How well do first-principles methods describe Si6O11(C4H10N2)(OH)2 (C2/c)?

Volume. Calculations give 11.88 Å³/atom with HSE and 9.84 Å³/atom with r2SCAN+rVV10. Experiment gives 10.09 Å³/atom (diffraction).